Benchmark for C7H7ClO4 (P-1)

Volume: calculated: rVV10 10.04 Å³/atom; HSE06+D3 10.28 Å³/atom; r2SCAN+D3(BJ) 9.977 Å³/atom; SevenNet-0+D3(BJ) (machine-learned potential) 10.52 Å³/atom; PET-OMat-S+D3(BJ) (machine-learned potential) 10.07 Å³/atom; HSE06+D3(BJ) 10.37 Å³/atom; PET-MAD-S 1.6+D3(BJ) (machine-learned potential) 10.03 Å³/atom; r2SCAN+rVV10 9.81 Å³/atom | lab: 10.36 Å³/atom (120 K, diffraction)